{"compound": "YSc2CuAl3Ge2", "space_group": "Amm2", "system": "(010) facet, 17.7 Å film", "method": "DFT (r2SCAN)", "surface energy γ [J/m2]": 1.22}
{"compound": "ordered CaZn2In0.5Ga1.5", "space_group": "P-4m2", "system": "Mg_In, 1 in 4", "method": "DFT (r2SCAN)", "average DOS within approximately ±0.4 eV of the Fermi level [states/eV per atom]": 0.335}
{"compound": "Hf2Zr2GaSi", "space_group": "C2", "method": "HISS", "calculated Eg [eV]": 0.00}
{"compound": "Pt4S3Se4Te", "space_group": "Cm", "system": "neutral Se vacancy (site 1 of 4), 24-atom cell, from the pure elements", "method": "r²SCAN+rVV10", "defect formation energy [eV]": 1.61}
{"compound": "Y2Pt", "space_group": "Pnma", "system": "(001) facet, 17.4 Å film", "method": "DFT (PBEsol)", "work function [eV]": 2.91}
{"compound": "Cd2GeAs4", "space_group": "Pnma", "system": "Zn substituting for Cd, 1 in 8", "method": "DFT (r2SCAN)", "lattice parameter a [angstrom]": 7.243, "b [angstrom]": 7.471, "c-axis length [angstrom]": 12.62, "mean dopant–neighbour distance over the 4 closest atoms [angstrom]": 2.556, "relative variation of the volume per atom [%]": -1.618}
{"compound": "Li2AcBS4", "space_group": "I-42m", "method": "TASK", "calculated largest eigenvalue gap in the neighborhood of the Fermi level [eV]": 3.065, "calculated E_LUMO − E_HOMO [eV]": 3.065}
{"compound": "In3Al3P5Sb", "space_group": "Pm", "system": "Ru_In (next to 4 P), 1 in 6", "method": "hybrid DFT (HSE06)", "remark": "doubtful: the moment doesn't fit the electron count, so bands are partly filled on this k-mesh", "calculated E_LUMO − E_HOMO [eV]": 0.000, "net spin magnetic moment per cell [μB]": 1.5, "largest on-site spin moment [μB]": 0.764}
{"compound": "ZnCu3S4", "space_group": "P-43m", "method": "PET-OMAD-S (machine-learned potential)", "bulk modulus B [GPa]": 88}
{"compound": "Ni2Pd2Cu", "space_group": "Cmcm", "method": "MACE-MPA-0 (machine-learned potential)", "formation energy per atom [eV atom⁻¹]": 0.02}
{"compound": "Zr5Sb3Se", "space_group": "P63/mcm", "system": "neutral V_Sb, 36-atom cell", "method": "r²SCAN+SOC", "average DOS within approximately ±0.4 eV of the Fermi level [states/eV per atom]": 0.579}
{"compound": "Y3RhAl3Sn2", "space_group": "P-62m", "system": "(10-10) surface, 18.6 Å film", "method": "DFT (r2SCAN)", "⟨dNN⟩ [angstrom]": 2.782, "distance between the top and bottom atomic planes of the slab [angstrom]": 17.20, "minimum nearest-neighbour distance [angstrom]": 2.615}
{"compound": "Nb2WS5Se", "space_group": "Cm", "method": "r²SCAN+D3(BJ)", "formation energy per atom [eV atom⁻¹]": -1.12}
{"compound": "ordered Mg0.5Zn1.5Y", "space_group": "P-3m1", "system": "Ti_Y (site 3 of 3), 1 in 12", "method": "DFT (PBEsol)", "average DOS within approximately ±0.4 eV of the Fermi level [states/eV per atom]": 0.532}
{"compound": "CaMg6Zn6", "space_group": "P6/mmm", "system": "(10-11) surface, 8.4 Å film", "method": "DFT (r2SCAN)", "surface energy γ [J/m2]": 0.91}
{"compound": "Pb3Cd2S5", "space_group": "C2/m", "system": "neutral V_S (site 2 of 3), 30-atom cell, from the pure elements", "method": "SevenNet-0 (machine-learned potential)", "defect formation energy [eV]": 1.24}
{"compound": "RhNi4Cu4", "space_group": "I4/mmm", "method": "DFT (PBEsol)", "lowest optical phonon frequency at Γ (imaginary shown as negative) [cm⁻¹]": 153.3}
{"compound": "TaSn3SSe7", "space_group": "Pm", "method": "optB88-vdW", "calculated Eg [eV]": 0.00}
{"compound": "Zr4TaS10", "space_group": "C2/m", "system": "atomically thin sheet, 2 layers", "method": "DFT-LDA", "work function [eV]": 5.48}
{"compound": "ordered Rb0.8K0.2I", "space_group": "I4/mmm", "system": "(110) facet, 14.5 Å film", "method": "DFT (r2SCAN)", "electron affinity χ [eV]": 1.30}
{"compound": "inverse Heusler Mn2CoGe", "space_group": "F-43m", "system": "Sb_Ge, 1 in 8", "method": "MS1", "remark": "doubtful", "average DOS within approximately ±0.4 eV of the Fermi level [states/eV per atom]": 0.440, "near-EF spin polarization [%]": 93.93, "net spin magnetic moment per cell [μB]": 25, "largest on-site spin moment [μB]": 3.104}
{"compound": "majindeite (Mg2Mo3O8)", "system": "Mn_Mo, 1 in 6", "method": "DD-r²SCANH", "remark": "doubtful: a label or description may not fit the structure that was computed", "calculated largest eigenvalue gap in the neighborhood of the Fermi level [eV]": 1.757, "calculated E_LUMO − E_HOMO [eV]": 1.757, "net spin magnetic moment per cell [μB]": 1, "largest on-site spin moment [μB]": 2.360}
{"compound": "Cr3WB4", "space_group": "Pc", "method": "DFT (r2SCAN)", "formation energy per atom [eV atom⁻¹]": -0.37}
{"compound": "AgAl5Se8", "space_group": "P-42m", "method": "DFT (PBEsol)", "CBM effective mass [m_e]": 0.18}
{"compound": "La3Pd", "space_group": "Cmcm", "system": "neutral La_Pd, 24-atom cell, Pd-rich", "method": "vdW-DF2", "remark": "doubtful: it includes the strain energy of another functional's geometry", "defect formation energy [eV]": 3.80}
{"compound": "Ag4SiSe4", "space_group": "Cm", "system": "(010) facet, 13.2 Å film", "method": "r²SCAN+D3(BJ)", "remark": "doubtful: the gap is so narrow that the bands may be crossed or inverted", "calculated Eg [eV]": 0.09}
{"compound": "silicon phosphide (SiP)", "space_group": "R-3m", "system": "atomically thin sheet, 1 layer", "method": "HSE06+D3", "ionization potential [eV]": 6.41}
{"compound": "Nb8In", "space_group": "I4/mmm", "system": "(110) facet, 20.8 Å film", "method": "optB88-vdW", "work function [eV]": 4.82}
{"compound": "ordered Rb0.5K1.5NaAs", "space_group": "P3m1", "system": "(11-20) facet, 8.0 Å film", "method": "DFT (r2SCAN)", "surface energy γ [J/m2]": 0.35}
{"compound": "alpha-PbO2-type germanium oxide", "system": "Ta_Ge, 6.25% Ta", "method": "hybrid DFT (HSE06)", "calculated largest eigenvalue gap in the neighborhood of the Fermi level [eV]": 3.794, "calculated E_LUMO − E_HOMO [eV]": 0.000, "measured": "undoped GeO2 (rutile, P42/mnm): band gap 4.68 eV (10 K, optical absorption)"}
{"compound": "W2Mo8Cr", "space_group": "C2/m", "system": "(001) facet, 13.4 Å film", "method": "hybrid DFT (HSE06)", "average DOS within approximately ±0.2 eV of the Fermi level [states/eV per atom]": 0.547}
{"compound": "Zr3C2", "space_group": "Immm", "method": "BEEF-vdW", "V/N [Å³ per atom]": 15.7}